First-principles data

B2 table salt (Pm$\bar{3}$m); PET-MAD-S 1.6 (machine-learned potential); atomic volume: 20.6 Å3/atom; vs expt.: NaCl (Fm-3m): volume = 22.19 Å³/atom (diffraction)
BiGaO$_{4}$ (P3$_{1}$21); PBE; atomic volume: 16.9 Å3/atom
LaO$_{6}$Sn$_{2}$Ta (C2/m); MACE-MPA-0 (machine-learned potential); atomic volume: 15.9 Å3/atom
AsGa$_{2}$P$_{2}$Sb (Imm2), -1% biaxial strain in the (100) plane; PET-OMAD-S (machine-learned potential); atomic volume: 21.9 Å3/atom
Ge$_{2}$N$_{2}$O (Cmc2$_{1}$); PET-OMat-S (machine-learned potential); atomic volume: 14.2 Å3/atom; vs expt.: volume = 13.68 Å³/atom (diffraction)
As$_{4}$GaIn$_{4}$Sb (I4mm); SevenNet-l3i5 (machine-learned potential); atomic volume: 24.7 Å3/atom
AlAs$_{4}$Ga$_{3}$ (Pmm2), +2% biaxial strain in the (100) plane; PBE; atomic volume: 24.6 Å3/atom
Hf$_{2}$S$_{6}$Zr (R$\bar{3}$), +2% biaxial strain in the (0001) plane; vdW-DF-cx; atomic volume: 22.2 Å3/atom